{"compound": "Cd3ZnSe4", "space_group": "P-43m", "method": "DFT-r2SCAN", "lattice contribution to the thermal conductivity along a at 300 K (Boltzmann transport, r2SCAN functional) [W m-1 K-1]": 5.73, "phonon thermal conductivity along b at 300 K from r²SCAN Boltzmann transport calculations [W m-1 K-1]": 5.73, "c-axis phonon thermal conductivity κph at T = 300 K (Boltzmann transport equation, r²SCAN meta-GGA) [W m-1 K-1]": 5.73, "r2SCAN BTE mean free path Λ50 at 50% thermal conductivity accumulation at 300 K [nm]": 134.8, "directionally averaged lattice thermal conductivity κl at 300 K for a monoisotopic composition (Peierls–Boltzmann equation, r2SCAN) [W m-1 K-1]": 5.81, "four-phonon contribution to the total scattering rate of heat-carrying phonons at 300 K (BTE, r2SCAN) [%]": 24.3}
{"compound": "AlO₄Ta", "space_group": "C2/m", "experiment": "thermal conductivity = 3.9 W/(m K) (polycrystal, 94.5% dense, 298 K, laser flash with DSC heat capacity)", "method": "DFT-r2SCAN", "lattice contribution to the thermal conductivity along a at 300 K (Boltzmann transport, r2SCAN functional) [W m-1 K-1]": 15.04, "phonon thermal conductivity along b at 300 K from r²SCAN Boltzmann transport calculations [W m-1 K-1]": 23.00, "c-axis phonon thermal conductivity κph at T = 300 K (Boltzmann transport equation, r²SCAN meta-GGA) [W m-1 K-1]": 15.40, "r2SCAN BTE mean free path Λ50 at 50% thermal conductivity accumulation at 300 K [nm]": 100.1, "directionally averaged lattice thermal conductivity κl at 300 K for a monoisotopic composition (Peierls–Boltzmann equation, r2SCAN) [W m-1 K-1]": 17.86, "four-phonon contribution to the total scattering rate of heat-carrying phonons at 300 K (BTE, r2SCAN) [%]": 2.9}
{"compound": "quartz (O₂Si)", "space_group": "P3₂21", "experiment": "thermal conductivity = 6.2 W/(m K) (α-quartz, single crystal, in the basal plane, 293 K), thermal conductivity = 8.8 W/(m K) (α-quartz, single crystal, along c, 350 K)", "method": "DFT-r2SCAN", "lattice contribution to the thermal conductivity along a at 300 K (Boltzmann transport, r2SCAN functional) [W m-1 K-1]": 4.76, "phonon thermal conductivity along b at 300 K from r²SCAN Boltzmann transport calculations [W m-1 K-1]": 4.76, "c-axis phonon thermal conductivity κph at T = 300 K (Boltzmann transport equation, r²SCAN meta-GGA) [W m-1 K-1]": 8.40, "r2SCAN BTE mean free path Λ50 at 50% thermal conductivity accumulation at 300 K [nm]": 6.9, "directionally averaged lattice thermal conductivity κl at 300 K for a monoisotopic composition (Peierls–Boltzmann equation, r2SCAN) [W m-1 K-1]": 6.00, "four-phonon contribution to the total scattering rate of heat-carrying phonons at 300 K (BTE, r2SCAN) [%]": 29.0}
{"compound": "Zr2N2Se", "space_group": "P63/mmc", "method": "DFT-r2SCAN", "lattice contribution to the thermal conductivity along a at 300 K (Boltzmann transport, r2SCAN functional) [W m-1 K-1]": 21.30, "phonon thermal conductivity along b at 300 K from r²SCAN Boltzmann transport calculations [W m-1 K-1]": 21.30, "c-axis phonon thermal conductivity κph at T = 300 K (Boltzmann transport equation, r²SCAN meta-GGA) [W m-1 K-1]": 12.20, "r2SCAN BTE mean free path Λ50 at 50% thermal conductivity accumulation at 300 K [nm]": 44.0, "directionally averaged lattice thermal conductivity κl at 300 K for a monoisotopic composition (Peierls–Boltzmann equation, r2SCAN) [W m-1 K-1]": 20.23, "four-phonon contribution to the total scattering rate of heat-carrying phonons at 300 K (BTE, r2SCAN) [%]": 4.9}
{"compound": "inverse spinel O₄SnZn₂", "space_group": "Imma", "method": "DFT-r2SCAN", "lattice contribution to the thermal conductivity along a at 300 K (Boltzmann transport, r2SCAN functional) [W m-1 K-1]": 12.06, "phonon thermal conductivity along b at 300 K from r²SCAN Boltzmann transport calculations [W m-1 K-1]": 14.96, "c-axis phonon thermal conductivity κph at T = 300 K (Boltzmann transport equation, r²SCAN meta-GGA) [W m-1 K-1]": 11.42, "r2SCAN BTE mean free path Λ50 at 50% thermal conductivity accumulation at 300 K [nm]": 139.7, "directionally averaged lattice thermal conductivity κl at 300 K for a monoisotopic composition (Peierls–Boltzmann equation, r2SCAN) [W m-1 K-1]": 13.05, "four-phonon contribution to the total scattering rate of heat-carrying phonons at 300 K (BTE, r2SCAN) [%]": 6.9}
{"compound": "PdSeS", "space_group": "P212121", "method": "r2SCAN+rVV10", "lattice contribution to the thermal conductivity along a at 300 K (Boltzmann transport, r2SCAN functional) [W m-1 K-1]": 16.67, "phonon thermal conductivity along b at 300 K from r²SCAN Boltzmann transport calculations [W m-1 K-1]": 19.69, "c-axis phonon thermal conductivity κph at T = 300 K (Boltzmann transport equation, r²SCAN meta-GGA) [W m-1 K-1]": 2.13, "r2SCAN BTE mean free path Λ50 at 50% thermal conductivity accumulation at 300 K [nm]": 78.1, "directionally averaged lattice thermal conductivity κl at 300 K for a monoisotopic composition (Peierls–Boltzmann equation, r2SCAN) [W m-1 K-1]": 13.34, "four-phonon contribution to the total scattering rate of heat-carrying phonons at 300 K (BTE, r2SCAN) [%]": 10.6}
{"compound": "ClGd₂Ni₂", "space_group": "P6̄m2", "method": "r2SCAN+rVV10", "remark": "without scattering by electrons or spins; metallic, and in good metals electrons carry most of the heat; the lattice part leaves out scattering by electrons, so may be too high", "lattice contribution to the thermal conductivity along a at 300 K (Boltzmann transport, r2SCAN functional) [W m-1 K-1]": 1.88, "phonon thermal conductivity along b at 300 K from r²SCAN Boltzmann transport calculations [W m-1 K-1]": 1.88, "c-axis phonon thermal conductivity κph at T = 300 K (Boltzmann transport equation, r²SCAN meta-GGA) [W m-1 K-1]": 0.70, "directionally averaged lattice thermal conductivity κl at 300 K for a monoisotopic composition (Peierls–Boltzmann equation, r2SCAN) [W m-1 K-1]": 1.50, "maximum directional lattice thermal conductivity at 300 K from the Boltzmann transport equation with r2SCAN [W m-1 K-1]": 1.88}
{"compound": "Ruddlesden–Popper Ba₃O₇Sn₂", "method": "DFT-r2SCAN", "lattice contribution to the thermal conductivity along a at 300 K (Boltzmann transport, r2SCAN functional) [W m-1 K-1]": 6.26, "phonon thermal conductivity along b at 300 K from r²SCAN Boltzmann transport calculations [W m-1 K-1]": 6.26, "c-axis phonon thermal conductivity κph at T = 300 K (Boltzmann transport equation, r²SCAN meta-GGA) [W m-1 K-1]": 3.35, "r2SCAN BTE mean free path Λ50 at 50% thermal conductivity accumulation at 300 K [nm]": 34.5, "directionally averaged lattice thermal conductivity κl at 300 K for a monoisotopic composition (Peierls–Boltzmann equation, r2SCAN) [W m-1 K-1]": 5.32, "four-phonon contribution to the total scattering rate of heat-carrying phonons at 300 K (BTE, r2SCAN) [%]": 9.1}
{"compound": "MgBeS2", "space_group": "I-42d", "method": "DFT-r2SCAN", "lattice contribution to the thermal conductivity along a at 300 K (Boltzmann transport, r2SCAN functional) [W m-1 K-1]": 25.51, "phonon thermal conductivity along b at 300 K from r²SCAN Boltzmann transport calculations [W m-1 K-1]": 25.51, "c-axis phonon thermal conductivity κph at T = 300 K (Boltzmann transport equation, r²SCAN meta-GGA) [W m-1 K-1]": 21.43, "r2SCAN BTE mean free path Λ50 at 50% thermal conductivity accumulation at 300 K [nm]": 93.7, "directionally averaged lattice thermal conductivity κl at 300 K for a monoisotopic composition (Peierls–Boltzmann equation, r2SCAN) [W m-1 K-1]": 25.02, "four-phonon contribution to the total scattering rate of heat-carrying phonons at 300 K (BTE, r2SCAN) [%]": 5.6}
{"compound": "chalcopyrite AlLiTe₂", "method": "r2SCAN+rVV10", "lattice contribution to the thermal conductivity along a at 300 K (Boltzmann transport, r2SCAN functional) [W m-1 K-1]": 5.65, "phonon thermal conductivity along b at 300 K from r²SCAN Boltzmann transport calculations [W m-1 K-1]": 5.65, "c-axis phonon thermal conductivity κph at T = 300 K (Boltzmann transport equation, r²SCAN meta-GGA) [W m-1 K-1]": 7.60, "r2SCAN BTE mean free path Λ50 at 50% thermal conductivity accumulation at 300 K [nm]": 78.8, "directionally averaged lattice thermal conductivity κl at 300 K for a monoisotopic composition (Peierls–Boltzmann equation, r2SCAN) [W m-1 K-1]": 6.57, "four-phonon contribution to the total scattering rate of heat-carrying phonons at 300 K (BTE, r2SCAN) [%]": 15.2}
{"compound": "beta-Al2TiO5", "space_group": "Cmcm", "experiment": "thermal conductivity = 2 W/(m K)", "method": "DFT-r2SCAN", "lattice contribution to the thermal conductivity along a at 300 K (Boltzmann transport, r2SCAN functional) [W m-1 K-1]": 11.27, "phonon thermal conductivity along b at 300 K from r²SCAN Boltzmann transport calculations [W m-1 K-1]": 13.20, "c-axis phonon thermal conductivity κph at T = 300 K (Boltzmann transport equation, r²SCAN meta-GGA) [W m-1 K-1]": 12.39, "r2SCAN BTE mean free path Λ50 at 50% thermal conductivity accumulation at 300 K [nm]": 87.4, "directionally averaged lattice thermal conductivity κl at 300 K for a monoisotopic composition (Peierls–Boltzmann equation, r2SCAN) [W m-1 K-1]": 12.32, "four-phonon contribution to the total scattering rate of heat-carrying phonons at 300 K (BTE, r2SCAN) [%]": 9.3}
{"compound": "FeSbTe", "space_group": "P2₁/c", "method": "r2SCAN+rVV10", "lattice contribution to the thermal conductivity along a at 300 K (Boltzmann transport, r2SCAN functional) [W m-1 K-1]": 17.10, "phonon thermal conductivity along b at 300 K from r²SCAN Boltzmann transport calculations [W m-1 K-1]": 17.72, "c-axis phonon thermal conductivity κph at T = 300 K (Boltzmann transport equation, r²SCAN meta-GGA) [W m-1 K-1]": 18.00, "r2SCAN BTE mean free path Λ50 at 50% thermal conductivity accumulation at 300 K [nm]": 100.5, "directionally averaged lattice thermal conductivity κl at 300 K for a monoisotopic composition (Peierls–Boltzmann equation, r2SCAN) [W m-1 K-1]": 17.77, "four-phonon contribution to the total scattering rate of heat-carrying phonons at 300 K (BTE, r2SCAN) [%]": 2.1}
{"compound": "MnO₃V-II", "method": "DFT-r2SCAN", "remark": "without scattering by electrons or spins", "lattice contribution to the thermal conductivity along a at 300 K (Boltzmann transport, r2SCAN functional) [W m-1 K-1]": 4.37, "phonon thermal conductivity along b at 300 K from r²SCAN Boltzmann transport calculations [W m-1 K-1]": 4.67, "c-axis phonon thermal conductivity κph at T = 300 K (Boltzmann transport equation, r²SCAN meta-GGA) [W m-1 K-1]": 3.78, "directionally averaged lattice thermal conductivity κl at 300 K for a monoisotopic composition (Peierls–Boltzmann equation, r2SCAN) [W m-1 K-1]": 4.27, "maximum directional lattice thermal conductivity at 300 K from the Boltzmann transport equation with r2SCAN [W m-1 K-1]": 4.67}
{"compound": "LiNbO3-type MgO₃Ti", "experiment": "MgO3Ti (R-3): thermal conductivity = 7.53 W/(m K) (commercial dielectric ceramic grade)", "method": "DFT-r2SCAN", "lattice contribution to the thermal conductivity along a at 300 K (Boltzmann transport, r2SCAN functional) [W m-1 K-1]": 12.62, "phonon thermal conductivity along b at 300 K from r²SCAN Boltzmann transport calculations [W m-1 K-1]": 12.62, "c-axis phonon thermal conductivity κph at T = 300 K (Boltzmann transport equation, r²SCAN meta-GGA) [W m-1 K-1]": 12.27, "r2SCAN BTE mean free path Λ50 at 50% thermal conductivity accumulation at 300 K [nm]": 32.0, "directionally averaged lattice thermal conductivity κl at 300 K for a monoisotopic composition (Peierls–Boltzmann equation, r2SCAN) [W m-1 K-1]": 12.66, "four-phonon contribution to the total scattering rate of heat-carrying phonons at 300 K (BTE, r2SCAN) [%]": 3.9}
{"compound": "CaGa₂Te₄", "space_group": "Cccm", "method": "r2SCAN+rVV10", "lattice contribution to the thermal conductivity along a at 300 K (Boltzmann transport, r2SCAN functional) [W m-1 K-1]": 2.26, "phonon thermal conductivity along b at 300 K from r²SCAN Boltzmann transport calculations [W m-1 K-1]": 1.09, "c-axis phonon thermal conductivity κph at T = 300 K (Boltzmann transport equation, r²SCAN meta-GGA) [W m-1 K-1]": 1.10, "r2SCAN BTE mean free path Λ50 at 50% thermal conductivity accumulation at 300 K [nm]": 21.3, "directionally averaged lattice thermal conductivity κl at 300 K for a monoisotopic composition (Peierls–Boltzmann equation, r2SCAN) [W m-1 K-1]": 1.50, "four-phonon contribution to the total scattering rate of heat-carrying phonons at 300 K (BTE, r2SCAN) [%]": 7.9}
{"compound": "Ba₃C₃CoN₃", "space_group": "P6₃/m", "method": "DFT-r2SCAN", "lattice contribution to the thermal conductivity along a at 300 K (Boltzmann transport, r2SCAN functional) [W m-1 K-1]": 2.08, "phonon thermal conductivity along b at 300 K from r²SCAN Boltzmann transport calculations [W m-1 K-1]": 2.08, "c-axis phonon thermal conductivity κph at T = 300 K (Boltzmann transport equation, r²SCAN meta-GGA) [W m-1 K-1]": 4.18, "r2SCAN BTE mean free path Λ50 at 50% thermal conductivity accumulation at 300 K [nm]": 43.7, "directionally averaged lattice thermal conductivity κl at 300 K for a monoisotopic composition (Peierls–Boltzmann equation, r2SCAN) [W m-1 K-1]": 2.79, "four-phonon contribution to the total scattering rate of heat-carrying phonons at 300 K (BTE, r2SCAN) [%]": 16.4}
{"compound": "La₄O₄S₂Te", "space_group": "Amm2", "method": "DFT-r2SCAN", "lattice contribution to the thermal conductivity along a at 300 K (Boltzmann transport, r2SCAN functional) [W m-1 K-1]": 6.34, "phonon thermal conductivity along b at 300 K from r²SCAN Boltzmann transport calculations [W m-1 K-1]": 6.64, "c-axis phonon thermal conductivity κph at T = 300 K (Boltzmann transport equation, r²SCAN meta-GGA) [W m-1 K-1]": 3.11, "r2SCAN BTE mean free path Λ50 at 50% thermal conductivity accumulation at 300 K [nm]": 33.4, "directionally averaged lattice thermal conductivity κl at 300 K for a monoisotopic composition (Peierls–Boltzmann equation, r2SCAN) [W m-1 K-1]": 5.40, "four-phonon contribution to the total scattering rate of heat-carrying phonons at 300 K (BTE, r2SCAN) [%]": 4.6}
{"compound": "CEr₂Te", "space_group": "P6₃/mmc", "method": "r2SCAN+rVV10", "remark": "without scattering by electrons; metallic, and in good metals electrons carry most of the heat; the lattice part leaves out scattering by electrons, so may be too high", "lattice contribution to the thermal conductivity along a at 300 K (Boltzmann transport, r2SCAN functional) [W m-1 K-1]": 8.28, "phonon thermal conductivity along b at 300 K from r²SCAN Boltzmann transport calculations [W m-1 K-1]": 8.28, "c-axis phonon thermal conductivity κph at T = 300 K (Boltzmann transport equation, r²SCAN meta-GGA) [W m-1 K-1]": 7.79, "directionally averaged lattice thermal conductivity κl at 300 K for a monoisotopic composition (Peierls–Boltzmann equation, r2SCAN) [W m-1 K-1]": 8.62, "maximum directional lattice thermal conductivity at 300 K from the Boltzmann transport equation with r2SCAN [W m-1 K-1]": 8.28}
{"compound": "KO₂Sm", "space_group": "R3̄m", "method": "DFT-r2SCAN", "lattice contribution to the thermal conductivity along a at 300 K (Boltzmann transport, r2SCAN functional) [W m-1 K-1]": 9.30, "phonon thermal conductivity along b at 300 K from r²SCAN Boltzmann transport calculations [W m-1 K-1]": 9.30, "c-axis phonon thermal conductivity κph at T = 300 K (Boltzmann transport equation, r²SCAN meta-GGA) [W m-1 K-1]": 3.49, "r2SCAN BTE mean free path Λ50 at 50% thermal conductivity accumulation at 300 K [nm]": 27.5, "directionally averaged lattice thermal conductivity κl at 300 K for a monoisotopic composition (Peierls–Boltzmann equation, r2SCAN) [W m-1 K-1]": 7.53, "four-phonon contribution to the total scattering rate of heat-carrying phonons at 300 K (BTE, r2SCAN) [%]": 9.0}
{"compound": "tetragonal BiBrO", "method": "r2SCAN+rVV10", "lattice contribution to the thermal conductivity along a at 300 K (Boltzmann transport, r2SCAN functional) [W m-1 K-1]": 4.90, "phonon thermal conductivity along b at 300 K from r²SCAN Boltzmann transport calculations [W m-1 K-1]": 4.90, "c-axis phonon thermal conductivity κph at T = 300 K (Boltzmann transport equation, r²SCAN meta-GGA) [W m-1 K-1]": 0.97, "r2SCAN BTE mean free path Λ50 at 50% thermal conductivity accumulation at 300 K [nm]": 19.8, "directionally averaged lattice thermal conductivity κl at 300 K for a monoisotopic composition (Peierls–Boltzmann equation, r2SCAN) [W m-1 K-1]": 3.61, "four-phonon contribution to the total scattering rate of heat-carrying phonons at 300 K (BTE, r2SCAN) [%]": 12.8}
{"compound": "Cd2UO5", "space_group": "C2/c", "method": "DFT-r2SCAN", "lattice contribution to the thermal conductivity along a at 300 K (Boltzmann transport, r2SCAN functional) [W m-1 K-1]": 1.69, "phonon thermal conductivity along b at 300 K from r²SCAN Boltzmann transport calculations [W m-1 K-1]": 1.39, "c-axis phonon thermal conductivity κph at T = 300 K (Boltzmann transport equation, r²SCAN meta-GGA) [W m-1 K-1]": 1.14, "r2SCAN BTE mean free path Λ50 at 50% thermal conductivity accumulation at 300 K [nm]": 3.4, "directionally averaged lattice thermal conductivity κl at 300 K for a monoisotopic composition (Peierls–Boltzmann equation, r2SCAN) [W m-1 K-1]": 1.41, "four-phonon contribution to the total scattering rate of heat-carrying phonons at 300 K (BTE, r2SCAN) [%]": 22.4}
{"compound": "ordered In₀.₇₅Ga₀.₂₅N", "space_group": "Cm", "method": "DFT-r2SCAN", "lattice contribution to the thermal conductivity along a at 300 K (Boltzmann transport, r2SCAN functional) [W m-1 K-1]": 53.96, "phonon thermal conductivity along b at 300 K from r²SCAN Boltzmann transport calculations [W m-1 K-1]": 63.10, "c-axis phonon thermal conductivity κph at T = 300 K (Boltzmann transport equation, r²SCAN meta-GGA) [W m-1 K-1]": 56.22, "r2SCAN BTE mean free path Λ50 at 50% thermal conductivity accumulation at 300 K [nm]": 239.1, "directionally averaged lattice thermal conductivity κl at 300 K for a monoisotopic composition (Peierls–Boltzmann equation, r2SCAN) [W m-1 K-1]": 58.29, "four-phonon contribution to the total scattering rate of heat-carrying phonons at 300 K (BTE, r2SCAN) [%]": 6.0}
{"compound": "AlAs₃Ca₃", "space_group": "Pnma", "method": "DFT-r2SCAN", "lattice contribution to the thermal conductivity along a at 300 K (Boltzmann transport, r2SCAN functional) [W m-1 K-1]": 1.79, "phonon thermal conductivity along b at 300 K from r²SCAN Boltzmann transport calculations [W m-1 K-1]": 3.68, "c-axis phonon thermal conductivity κph at T = 300 K (Boltzmann transport equation, r²SCAN meta-GGA) [W m-1 K-1]": 1.52, "r2SCAN BTE mean free path Λ50 at 50% thermal conductivity accumulation at 300 K [nm]": 16.4, "directionally averaged lattice thermal conductivity κl at 300 K for a monoisotopic composition (Peierls–Boltzmann equation, r2SCAN) [W m-1 K-1]": 2.35, "four-phonon contribution to the total scattering rate of heat-carrying phonons at 300 K (BTE, r2SCAN) [%]": 6.7}
{"compound": "ordered Y₂Te₀.₅S₂.₅", "space_group": "C2/m", "method": "DFT-r2SCAN", "lattice contribution to the thermal conductivity along a at 300 K (Boltzmann transport, r2SCAN functional) [W m-1 K-1]": 3.36, "phonon thermal conductivity along b at 300 K from r²SCAN Boltzmann transport calculations [W m-1 K-1]": 6.11, "c-axis phonon thermal conductivity κph at T = 300 K (Boltzmann transport equation, r²SCAN meta-GGA) [W m-1 K-1]": 2.38, "r2SCAN BTE mean free path Λ50 at 50% thermal conductivity accumulation at 300 K [nm]": 26.2, "directionally averaged lattice thermal conductivity κl at 300 K for a monoisotopic composition (Peierls–Boltzmann equation, r2SCAN) [W m-1 K-1]": 3.82, "four-phonon contribution to the total scattering rate of heat-carrying phonons at 300 K (BTE, r2SCAN) [%]": 6.0}
{"compound": "Cd₂MgS₄Zn", "space_group": "I4̄", "method": "r2SCAN+rVV10", "lattice contribution to the thermal conductivity along a at 300 K (Boltzmann transport, r2SCAN functional) [W m-1 K-1]": 8.24, "phonon thermal conductivity along b at 300 K from r²SCAN Boltzmann transport calculations [W m-1 K-1]": 8.24, "c-axis phonon thermal conductivity κph at T = 300 K (Boltzmann transport equation, r²SCAN meta-GGA) [W m-1 K-1]": 7.70, "r2SCAN BTE mean free path Λ50 at 50% thermal conductivity accumulation at 300 K [nm]": 197.0, "directionally averaged lattice thermal conductivity κl at 300 K for a monoisotopic composition (Peierls–Boltzmann equation, r2SCAN) [W m-1 K-1]": 8.26, "four-phonon contribution to the total scattering rate of heat-carrying phonons at 300 K (BTE, r2SCAN) [%]": 16.8}
{"compound": "CuS₃Ta", "space_group": "Pnma", "method": "DFT-r2SCAN", "lattice contribution to the thermal conductivity along a at 300 K (Boltzmann transport, r2SCAN functional) [W m-1 K-1]": 3.82, "phonon thermal conductivity along b at 300 K from r²SCAN Boltzmann transport calculations [W m-1 K-1]": 15.08, "c-axis phonon thermal conductivity κph at T = 300 K (Boltzmann transport equation, r²SCAN meta-GGA) [W m-1 K-1]": 3.95, "r2SCAN BTE mean free path Λ50 at 50% thermal conductivity accumulation at 300 K [nm]": 97.3, "directionally averaged lattice thermal conductivity κl at 300 K for a monoisotopic composition (Peierls–Boltzmann equation, r2SCAN) [W m-1 K-1]": 7.65, "four-phonon contribution to the total scattering rate of heat-carrying phonons at 300 K (BTE, r2SCAN) [%]": 5.6}
{"compound": "CaCu2O4", "space_group": "I41/a", "method": "DFT-r2SCAN", "lattice contribution to the thermal conductivity along a at 300 K (Boltzmann transport, r2SCAN functional) [W m-1 K-1]": 15.01, "phonon thermal conductivity along b at 300 K from r²SCAN Boltzmann transport calculations [W m-1 K-1]": 15.01, "c-axis phonon thermal conductivity κph at T = 300 K (Boltzmann transport equation, r²SCAN meta-GGA) [W m-1 K-1]": 20.00, "r2SCAN BTE mean free path Λ50 at 50% thermal conductivity accumulation at 300 K [nm]": 60.6, "directionally averaged lattice thermal conductivity κl at 300 K for a monoisotopic composition (Peierls–Boltzmann equation, r2SCAN) [W m-1 K-1]": 16.87, "four-phonon contribution to the total scattering rate of heat-carrying phonons at 300 K (BTE, r2SCAN) [%]": 3.5}
{"compound": "Cd4Te3Se", "space_group": "P-43m", "method": "r2SCAN+rVV10", "lattice contribution to the thermal conductivity along a at 300 K (Boltzmann transport, r2SCAN functional) [W m-1 K-1]": 3.36, "phonon thermal conductivity along b at 300 K from r²SCAN Boltzmann transport calculations [W m-1 K-1]": 3.36, "c-axis phonon thermal conductivity κph at T = 300 K (Boltzmann transport equation, r²SCAN meta-GGA) [W m-1 K-1]": 3.36, "r2SCAN BTE mean free path Λ50 at 50% thermal conductivity accumulation at 300 K [nm]": 85.7, "directionally averaged lattice thermal conductivity κl at 300 K for a monoisotopic composition (Peierls–Boltzmann equation, r2SCAN) [W m-1 K-1]": 3.39, "four-phonon contribution to the total scattering rate of heat-carrying phonons at 300 K (BTE, r2SCAN) [%]": 30.7}
{"compound": "Al₃Ge₂O₁₄SbSr₃", "space_group": "P321", "method": "DFT-r2SCAN", "lattice contribution to the thermal conductivity along a at 300 K (Boltzmann transport, r2SCAN functional) [W m-1 K-1]": 2.05, "phonon thermal conductivity along b at 300 K from r²SCAN Boltzmann transport calculations [W m-1 K-1]": 2.05, "c-axis phonon thermal conductivity κph at T = 300 K (Boltzmann transport equation, r²SCAN meta-GGA) [W m-1 K-1]": 3.06, "r2SCAN BTE mean free path Λ50 at 50% thermal conductivity accumulation at 300 K [nm]": 14.2, "directionally averaged lattice thermal conductivity κl at 300 K for a monoisotopic composition (Peierls–Boltzmann equation, r2SCAN) [W m-1 K-1]": 2.41, "four-phonon contribution to the total scattering rate of heat-carrying phonons at 300 K (BTE, r2SCAN) [%]": 15.0}
{"compound": "CdGa4Sb4Se", "space_group": "R3m", "method": "DFT-r2SCAN", "lattice contribution to the thermal conductivity along a at 300 K (Boltzmann transport, r2SCAN functional) [W m-1 K-1]": 12.86, "phonon thermal conductivity along b at 300 K from r²SCAN Boltzmann transport calculations [W m-1 K-1]": 12.86, "c-axis phonon thermal conductivity κph at T = 300 K (Boltzmann transport equation, r²SCAN meta-GGA) [W m-1 K-1]": 7.71, "r2SCAN BTE mean free path Λ50 at 50% thermal conductivity accumulation at 300 K [nm]": 161.7, "directionally averaged lattice thermal conductivity κl at 300 K for a monoisotopic composition (Peierls–Boltzmann equation, r2SCAN) [W m-1 K-1]": 11.35, "four-phonon contribution to the total scattering rate of heat-carrying phonons at 300 K (BTE, r2SCAN) [%]": 16.0}
{"compound": "Gd₄Te₇", "space_group": "P4̄m2", "method": "DFT-r2SCAN", "remark": "without scattering by electrons or spins; metallic, and in good metals electrons carry most of the heat; the lattice part leaves out scattering by electrons, so may be too high", "lattice contribution to the thermal conductivity along a at 300 K (Boltzmann transport, r2SCAN functional) [W m-1 K-1]": 2.79, "phonon thermal conductivity along b at 300 K from r²SCAN Boltzmann transport calculations [W m-1 K-1]": 2.79, "c-axis phonon thermal conductivity κph at T = 300 K (Boltzmann transport equation, r²SCAN meta-GGA) [W m-1 K-1]": 1.56, "directionally averaged lattice thermal conductivity κl at 300 K for a monoisotopic composition (Peierls–Boltzmann equation, r2SCAN) [W m-1 K-1]": 2.42, "maximum directional lattice thermal conductivity at 300 K from the Boltzmann transport equation with r2SCAN [W m-1 K-1]": 2.79}
{"compound": "Ga2Sn2S5", "space_group": "Pna21", "method": "DFT-r2SCAN", "lattice contribution to the thermal conductivity along a at 300 K (Boltzmann transport, r2SCAN functional) [W m-1 K-1]": 1.31, "c-axis phonon thermal conductivity κph at T = 300 K (Boltzmann transport equation, r²SCAN meta-GGA) [W m-1 K-1]": 1.31, "r2SCAN BTE mean free path Λ50 at 50% thermal conductivity accumulation at 300 K [nm]": 43.4, "four-phonon contribution to the total scattering rate of heat-carrying phonons at 300 K (BTE, r2SCAN) [%]": 10.8}